crystal, space group, measured, functional, result
CsRbSi4O9, P63, -, DFT-r2SCAN, mass density 4.07 g/cm^3; decomposition energy (negative if stable) 24 meV/atom; energy of cohesion 5.88 eV per atom
AlNSiTe2, P3m1, -, r2SCAN+rVV10, volume 26.0 Å3/atom
Ge7Ni12Sc2, P-6, -, DFT-r2SCAN, volume 13.0 Å3/atom
zinc-blende ZnS, F-43m, bulk modulus 77.1 GPa, DFT-r2SCAN, bulk modulus B 79 GPa
thallium niobate, P4mm, -, DFT-PBEsol, net spin moment 0.00 Bohr magnetons per atom
Cu2Se4SiSr, P21212, -, r2SCANh, calculated Eg^dir 1.96 eV; mass density 4.95 g/cm^3
tetragonal calcium tungstate, -, "density 6.06 g/cm³ (scheelite, 298 K)", DFT-r2SCAN, mass density 6.14 g/cm^3; decomposition energy (negative if stable) -135 meV/atom; energy of cohesion 6.44 eV per atom
CaLaRuSn, Pnma, -, DFT-r2SCAN, mass density 6.25 g/cm^3; energy of cohesion 4.35 eV per atom; electronic density of states at the Fermi level N(EF) 0.726 per eV per atom